DFT results

When CdZn4Se5 in R3m is calculated with DFT-PBEsol, the V/N is 24 Å³ per atom.
When VBC in P-6m2 is calculated with DFT (LDA), the density ρ is 5.587 g cm⁻³, the mean nearest-neighbour distance is 1.828 Å, the lattice constant a is 2.751 Å, the lattice constant c is 3.345 Å and the average nearest-neighbor distance at the 12-coordinate V site is 2.306 Å.
When Ta2VNb3C6 in C2/m is calculated with PET-OMAD-S (machine-learned potential), the V/N is 11 Å³ per atom.
When Ge4SnC3 in P3m1 ((0001) in-plane biaxial strain of +0.5%) is calculated with DFT-PBE, the lattice constant a is 3.531 Å, the lattice constant c is 12.10 Å, the density ρ is 5.659 g cm⁻³, the mean nearest-neighbour distance is 2.000 Å, the shortest Sn–neighbor distance in the first coordination shell is 2.190 Å and the maximum distance from Sn to its first-shell neighbors is 2.190 Å.
We ran DFT-r2SCAN on Li5Cr4MnO10 in R-3m and found that its highest spin moment of any atom is 3.820 μ_B.
We ran DFT-PBEsol on ZnMn2Se4 in Fd-3m and found that its V/N is 21 Å³ per atom.
When B2 AuMg is calculated with DFT-PBE, the V/N is 18 Å³ per atom. In the lab, it shows a volume of 17.48 Å³/atom (diffraction).
We ran r2SCAN+rVV10 on 1T-tin diselenide (under uniaxial strain of -2.25% in the [0001] direction) and found that its V/N is 26 Å³ per atom. Experimentally, unstrained SnSe2 (P-3m1) has a volume of 25.74 Å³/atom (diffraction).
We ran DFT (LDA) on TiO2-II in Pbcn and found that its theoretical minimum vertical band gap is 2.647 eV. In the lab, TiO2 (anatase, I41/amd) shows a smallest direct gap of 3.98 eV (experiment quoted from earlier work).
We ran DFT-PBEsol on spinel CoCr2O4 in Fd-3m (-2.4% biaxial strain in the (001) plane, other dimensions held) (remark: doubtful) and found that its elastic strain energy is 17.21 meV/atom.
We ran WC on Pd2GeSi in Pmn21 (remark: doubtful: it includes the strain energy of another functional's geometry) and found that its ΔHf is -0.5 eV atom⁻¹.
When L12 MgAg3 in Pm-3m is calculated with WC, the mean density of states in a window of roughly ±0.2 eV centred on EF is 0.283 states/eV per atom and the mean carrier speed at the Fermi energy is 12.67 10⁵ m/s.
When TaWTe8 in P422 is calculated with PET-OMat-S (machine-learned potential), the V/N is 30 Å³ per atom.
When indium monotelluride (InTe) in P63/mmc (+1.6% [11-20] uniaxial strain, lateral dimensions fixed) is calculated with CHGNet 0.3.0+D3(BJ) (machine-learned potential) (remark: without LO-TO splitting), the highest-frequency Γ mode without LO–TO splitting is 177 cm^-1.
When stishovite (silica) in P42/mnm is calculated with WC, the ΔHf is -2.8 eV atom⁻¹. Experiment gives SiO2 (P42/mnm) a formation enthalpy of -874.4 kJ/mol (stishovite, 298 K).
When MgZn3Se4 in Cm is calculated with PBE+D3(BJ), the directionally averaged hole effective mass (harmonic mean) is 0.327 m₀.